Simulation summary

bond-order (force field) run on zinc-blende CdSe, +3% strain applied along the [110] axis finished: volume = 27.9 Å³/atom [measured: unstrained CdSe (P63mc): volume = 28.05 Å³/atom (diffraction)]
r²SCAN run on SnGe2SiS8 (space group #81) finished: static dielectric constant = 8.1
WC run on Ag5Hf (space group #189) finished: density of states within about 0.2 eV of the Fermi level = 0.619 states/eV per atom
PBEsol+SOC run on MgMoRuIr (space group F-43m), on the lattice of MgTaRuIr finished: magnetic moment = 0.00 μB/atom
r2SCAN+SOC run on Cu2AgIr (space group #123), at p = 2.5 GPa finished: volume = 13.5 Å³/atom
PBEsol run on CaGa2S3Se (space group P1) finished: electron effective mass = 0.31 m_e
rVV10 run on Pd2HfMg (space group #225) finished: density of states within about 0.2 eV of the Fermi level = 0.617 states/eV per atom, mean Fermi velocity = 5.791 10⁵ m/s
PBEsol run on Ru2VTiSi4 (space group #123) finished: formation energy = -0.52 eV/atom
EAM (force field) run on AuCo2Fe2Ti (space group #44), (001) plane strained biaxially by +1% finished: energy relative to the unstrained cell = 2.011 meV/atom, mean in-plane stress, positive in tension = 2.345 GPa
PBEsol run on NaYIn2Br6 (space group R3), +1.8% shear strain between [0001] and [11-20] finished: calculated smallest direct gap = 3.250 eV
HSE06 run on SnZn5Si (space group #123) finished: density of states within about 0.2 eV of the Fermi level = 0.254 states/eV per atom
HSE06 run on ZnPd4La (space group #65) finished: density of states within about 0.2 eV of the Fermi level = 0.283 states/eV per atom
r²SCAN run on BiBa4AsO8 (space group #65) (remark: without LO-TO splitting) finished: highest zone-center phonon = 667 cm-1
WC run on GaFeMn2 (space group #123) finished: calculated band gap = 0.00 eV
r²SCAN run on GaAlB3N5 (space group R3m), at 5 GPa finished: change in volume = -1.745 %
HSE06 run on Ba2LaTaO6 (space group R-3) (remark: without LO-TO splitting) finished: highest zone-center phonon = 795 cm-1
r²SCAN run on MgTe (space group #160), (0001) plane strained biaxially by +1% finished: volume = 34.2 Å³/atom [measured: unstrained MgTe (P63mc): volume = 33.00 Å³/atom (diffraction)]
PBEsol run on HgPdTl2I6 (space group #12) finished: lowest optical phonon at the zone centre (negative if imaginary) = 13.96 cm⁻¹
PET-MAD-S 1.6+D3(BJ) (machine-learned potential) run on ZnYPO (space group #166), sheared by +2.25% between the [1-100] and [11-20] axes finished: energy relative to the unstrained cell = 1.450 meV/atom, shear stress = 1.299 GPa
PBEsol run on GaCd2AgSe4 (space group #121) finished: hole mass (harmonic mean over directions) = 0.121 m_e, shear modulus (Hill average) = 16.86 GPa, Young's modulus (Hill average) = 45.98 GPa, elastic constant C11 = 70.70 GPa, elastic constant C12 = 49.83 GPa
PBEsol run on Cu3V (space group #221) (remark: without LO-TO splitting) finished: highest zone-center phonon = 258 cm-1
HSE06 run on Rh2Ni (space group #139) finished: density of states within about 0.2 eV of the Fermi level = 0.854 states/eV per atom, mean Fermi velocity = 5.619 10⁵ m/s, shear modulus (Hill average) = 140.0 GPa, Young's modulus (Hill average) = 356.5 GPa, elastic constant C11 = 447.6 GPa, elastic constant C12 = 144.8 GPa
PBEsol run on In7N2P4As (space group #160) finished: elastic constant C44 = 26.46 GPa, Poisson's ratio (Hill average) = 0.323, Vickers hardness (empirical estimate) = 4.401 GPa, longitudinal speed of sound in a polycrystal = 4.559 km/s, transverse speed of sound in a polycrystal = 2.329 km/s, elastic Debye temperature = 274.2 K
HSE06 run on In2Ge2S7 (space group Fd-3m) finished: elastic constant C11 = 157.5 GPa, elastic constant C12 = 52.33 GPa, elastic constant C44 = -85.87 GPa